Calculated properties

LDA (VWN) run on VTaCSe2 in P3m1 finished: calculated band gap = 0.00 eV
hybrid DFT (HSE06) run on BaCa2LaNi in P4/mmm, tetragonal finished: calculated band gap = 0.00 eV
HISS run on Al5CoTa in P4/mmm, tetragonal finished: calculated band gap = 0.00 eV
hybrid DFT (HSE06) run on Ba2GeSe4 in Ama2, orthorhombic, (001) biaxial strain, ε = -0.8% finished: calculated band gap = 2.75 eV
mBEEF run on ordered In0.6Al0.4P0.8Sb0.2 in R3m, rhombohedral (remark: doubtful: the gap is so narrow that the bands may be crossed or inverted) finished: calculated band gap = 0.04 eV
B3PW91 run on Ba3Hf2O7 in I4/mmm, tetragonal, (100) biaxial strain, ε = +1.5% finished: calculated band gap = 5.41 eV
hybrid DFT (HSE06) run on AlN3Sc2 in P-3m1, trigonal, (0001) biaxial strain, ε = +0.8% finished: calculated band gap = 1.42 eV
TASK run on Al2Bi2Sr in P63/mmc, hexagonal finished: calculated band gap = 0.49 eV
DFT (PBEsol) run on Cu3Pt in Pm-3m, cubic finished: calculated band gap = 0.00 eV; vs experiment: band gap = 0 eV (ordered L1_2, metallic, no gap)
hybrid DFT (HSE06) run on Ti2RuZn in P4/mmm, +2% uniaxial strain along [001], other dimensions held finished: calculated band gap = 0.00 eV
hybrid DFT (HSE06) run on ordered CsTaTe0.5S0.5Se2 in P1, triclinic finished: calculated band gap = 0.56 eV
hybrid DFT (HSE06) run on ordered Ga0.5Al0.5P0.25As0.75 in Fmm2, orthorhombic, (001) biaxial strain, ε = -0.75% finished: calculated band gap = 1.93 eV
DFT (PBEsol) run on CaHMgP in R-3m, rhombohedral, (11-20) biaxial strain, ε = +2% finished: calculated band gap = 1.11 eV
DD-RSH-CAM run on yavapaiite-type GeO8P2Sr in C2/m, monoclinic finished: calculated band gap = 9.15 eV
hybrid DFT (HSE06) run on Ga3NP2 in I-4m2, -1% uniaxial strain along [001] finished: calculated band gap = 1.18 eV
DD-r²SCANH run on CaTe in P63/mmc, +1.5% uniaxial strain along [1-100], other dimensions held finished: calculated band gap = 2.87 eV; vs experiment: unstrained CaTe (Fm-3m): optical gap = 4.1 eV
r²SCAN+D3(BJ)-ATM+SOC run on AlCl6Y in C2, monoclinic finished: calculated band gap = 5.02 eV
HISS run on Al5CdPt in P4/mmm, tetragonal finished: calculated band gap = 0.00 eV
hybrid DFT (HSE06) run on Mg2Zn2S3Te in Amm2 finished: calculated band gap = 2.00 eV
TASK run on Cd2InN4P in Pmn21, orthorhombic finished: calculated band gap = 1.15 eV
HSEsol run on Al3CuP2Se2 in P-4m2, tetragonal finished: calculated band gap = 1.86 eV
DFT (LDA) run on PPtY2 in Amm2, orthorhombic finished: calculated band gap = 0.00 eV
DFT (r2SCAN) run on ordered ZnS0.2Se0.8 in I-4, tetragonal finished: calculated band gap = 2.01 eV; vs experiment: ZnS0.2Se0.8 (P63mc): band gap = 2.84 eV (nanostructure, UV-vis absorption edge)
r²SCAN+D3(BJ) run on Cl6SnZr in R-3, rhombohedral finished: calculated band gap = 2.46 eV
PBEsol+D3(BJ) run on ordered AgGaS0.5Te1.5 in P3m1, trigonal, keeping the In2Ga2STe3 lattice finished: calculated band gap = 0.00 eV
HSE12 run on NaS2Sc in P-3m1, trigonal finished: calculated band gap = 3.08 eV
hybrid DFT (HSE06) run on Hg2OTe in Cm, monoclinic finished: calculated band gap = 0.00 eV
PBE0-1/3 run on Mg2NiO3 in Immm, orthorhombic, ε_[100] = -1%, uniaxial finished: calculated band gap = 7.26 eV
hybrid DFT (HSE06) run on Nb8Tl in Fmmm, orthorhombic, keeping the Nb8Al lattice finished: calculated band gap = 0.00 eV
r²SCAN+D3(BJ) run on indium(II) sulfide in R-3m, rhombohedral, (0001) biaxial strain, ε = -2% finished: calculated band gap = 1.58 eV; vs experiment: unstrained InS (Pnnm): band gap = 1.9 eV (single crystal, 300 K, optical measurements)
DFT (LDA) run on titanium nitride bromide in Pmmn, orthorhombic, keeping the HfNBr lattice finished: calculated band gap = 0.29 eV
hybrid DFT (HSE06) run on PdNiO2 in R-3m, -1% biaxial strain in the (0001) plane finished: calculated band gap = 0.00 eV